First-principles data

Formula & Space group & Case & expt. & Functional & Remark & Result \\
\hline
trigonal Tl$_2$Se & #164 & - & - & WC & - & elastic constant C33 21.59 GPa; elastic constant C44 19.47 GPa; Poisson's ratio (Hill average) 0.306; longitudinal speed of sound in a polycrystal 2.045 km/s; transverse speed of sound in a polycrystal 1.081 km/s; elastic Debye temperature 114.1 K \\
rhombohedral P & #166 & +1.2% uniaxial strain along [0001] & - & vdW-DF2 & - & energy relative to the unstrained cell 0.184 meV/atom; uniaxial stress, positive in tension 0.196 GPa \\
PbRu2S6 & P-31m & at 2 GPa & - & MACE-MPA-0 (machine-learned potential) & - & volume 19.2 Å³/atom \\
trigonal Mg$_3$Cd$_2$ZnS$_6$ & #156 & - & - & DFT (PBEsol) & - & elastic Debye temperature 280.5 K \\
rhombohedral BiCrO$_3$ & #161 & - & BiCrO3 (C2/c): ordered moment = 2.55 μB (for Cr, by neutron diffraction) & PBEsol+SOC & not the ground state & largest spin moment on one atom 2.749 μB; largest orbital moment on one atom, in size 0.037 μB \\
orthorhombic Fe$_4$Pt$_3$Pd & #47 & - & - & HSE06 hybrid DFT & - & longitudinal speed of sound in a polycrystal 4.656 km/s; transverse speed of sound in a polycrystal 2.400 km/s; elastic Debye temperature 330.1 K \\
hexagonal Zr$_2$PbP & #194 & -1.5% biaxial strain in the (10-10) plane & - & DFT-LDA & doubtful: the average over energy may be far from the value at the Fermi level itself, and can even change the other way & density of states within about 0.2 eV of the Fermi level 0.730 states/eV per atom \\
Ag2HgSiSe2Te2 & Pm & - & - & DFT-LDA & doubtful: it includes the strain energy of another functional's geometry & energy relative to the Fmm2 order -2.106 meV/atom \\